DFT results

Formula	Symmetry	Case	Functional	Remark	Result	experiment
ordered Ta₀.₇₅Nb₀.₂₅C	Pmmm, #47	-	GGA-PBEsol	-	volume 11.0 Å³ per atom	-
ZrTi3O8	Pm	-	GGA-PBEsol	-	calculated band gap 2.96 eV	-
NiMn	P4/mmm, #123	-	BLYP	-	net magnetic moment 0.00 μB per atom	-
Hf₂ZrNb₃N₆	P3m1, #156	-1% biaxial strain parallel to (0001)	WC	-	density of states within about 0.4 eV of the Fermi level 0.370 states/eV per atom	-
wurtzite InN	P63mc	+1.5% biaxial strain in the (0001) plane, other dimensions held	GFN1-xTB (tight binding)	-	energy relative to the unstrained cell 4.140 meV/atom; mean in-plane stress, positive in tension 2.473 GPa	-
WTe₂	-	nanosheet	GGA-PBE	-	ionization potential 4.69 eV	-
Hf2Si2PI	P4mm	+2% uniaxial strain along [001]	GGA-PBEsol	-	energy relative to the unstrained cell 1.464 meV/atom; uniaxial stress, positive in tension 1.160 GPa	-
spinel CoFe2O4	Fd-3m	-	GGA-PBEsol	doubtful: the run may have ended in a false, metastable or unconverged electronic or spin state	density of states within about 0.4 eV of the Fermi level 0.792 states/eV per atom; spin polarisation near the Fermi level -94.04 %; largest spin moment on one atom 2.013 μB	-
KEuPd₅Cu₅	Cmm2, #35	+0.75% biaxial strain parallel to (001)	GGA-PBEsol	-	longest distance from Eu to its first shell of neighbours 3.450 Å; strain normal to the (001) plane -0.609 %	-
In3AlGa2P6	P31m	-	PET-OMAD-S (machine-learned potential)	-	elastic constant C44 29.35 GPa; Poisson's ratio (Hill average) 0.290; Vickers hardness (empirical estimate) 5.206 GPa; longitudinal speed of sound in a polycrystal 5.248 km/s; transverse speed of sound in a polycrystal 2.854 km/s; elastic Debye temperature 334.4 K	-
Pb₂SbTaO₆	Pmm2, #25	external pressure of 1.5 GPa	MACE-MPA-0 (machine-learned potential)	doubtful: it relaxed to a cell whose proportions differ from the given one's by over 8%	volume 16.1 Å³ per atom	-
Mn₂FeCo	P4/mmm, #123	+1% uniaxial strain parallel to [001]	MEAM (force field)	-	energy relative to the unstrained cell 0.354 meV/atom; uniaxial stress, positive in tension 0.951 GPa	-
HfGeSi	C2/c, #15	-	PET-OMat-S (machine-learned potential)	-	shear modulus (Hill average) 83.67 GPa; Young's modulus (Hill average) 205.0 GPa	-
La₂GeBr₂	-	nanosheet, in-plane strain: +1.6%, biaxial	LDA	-	electron affinity 4.40 eV	-
ScNbO₄	P4̄m2, #115	-	GGA-PBEsol	doubtful	mean electron effective mass 0.60 electron masses	-
PbHfO₃	I4/m, #87	-	GGA-PBE	-	calculated band gap 2.47 eV	PbHfO3 (perovskite, Pbam): band gap = 3.4 eV (optical measurement)
InGa₂P₂As	Imm2, #44	-1.2% uniaxial strain parallel to [100]	GGA-PBEsol	-	volume 22.5 Å³ per atom	-
GeBiSbTe4	-	sheet	GGA-PBEsol	doubtful	electron affinity 4.76 eV	-
hexagonal CdS	-	(0001) biaxial strain, ε∥ = +3%, ε⊥ = 0	PW91	-	calculated smallest direct gap 0.917 eV	unstrained CdS (wurtzite, P63mc): band gap = 2.42 eV (at Γ)
Cs₂PbSnBr₆	Fm3̄m, #225	+1.6% uniaxial strain parallel to [001]	r²SCAN	-	calculated smallest direct gap 1.285 eV	-
bcc Sb	-	-	GGA-PBE	-	volume 27.1 Å³ per atom	Sb (R-3m): volume = 30.20 Å³/atom (diffraction)
Cs₄MnCo₃F₁₂	C2/m, #12	-	r²SCAN	-	largest spin moment on one atom 4.600 μB	-
tetragonal CsO₂	I4/mmm, #139	external pressure of 4 GPa	LDA	-	density of states within about 0.2 eV of the Fermi level 1.906 states/eV per atom; mean Fermi velocity 1.251 10⁵ m/s	-
Cd₃HgSe₂Te₂	Pmm2, #25	-3% biaxial strain parallel to (001)	LDA	-	volume 29.8 Å³ per atom	-
ordered InTe₀.₅Se₀.₅	-	nanosheet	PET-OMat-S (machine-learned potential)	-	lowest optical phonon at the zone centre (negative if imaginary) 33.42 cm⁻¹	-
SrFe₂AuGe	P4/nmm, #129	-	GGA-PBE	-	volume 19.2 Å³ per atom	-
Ba₂SnTiO₆	P4/mmm, #123	(001) biaxial strain, ε∥ = -3%, ε⊥ = 0	GGA-PBE	doubtful	hole mass (harmonic mean over directions) 1.323 m_e; energy relative to the unstrained cell 31.19 meV/atom	-
ordered SnS₀.₅Se₀.₅	-	nanosheet	HSE06@PBE	-	calculated band gap 1.43 eV	-
L12 Fe3Ni	Pm-3m	+0.5% uniaxial strain along [001]	EAM (force field)	-	volume 10.6 Å³ per atom	-
kesterite Cu₂ZnSnS₄	-	+1% biaxial strain parallel to (001)	GGA-PBE	-	energy relative to the unstrained cell 0.889 meV/atom; mean in-plane stress, positive in tension 0.770 GPa	-
MnPt₂CoB₂	Cm, #8	+3.6% biaxial strain parallel to (001)	GGA-PBEsol	-	volume 10.9 Å³ per atom	-
TiVO₄	P4̄2₁m, #113	[110] axis strained by +3%, remaining dimensions unchanged	GGA-PBEsol	-	density of states within about 0.4 eV of the Fermi level 0.382 states/eV per atom; spin polarisation near the Fermi level 81.68 %; largest spin moment on one atom 0.845 μB; energy relative to the unstrained cell 10.16 meV/atom; uniaxial stress, positive in tension 10.30 GPa	-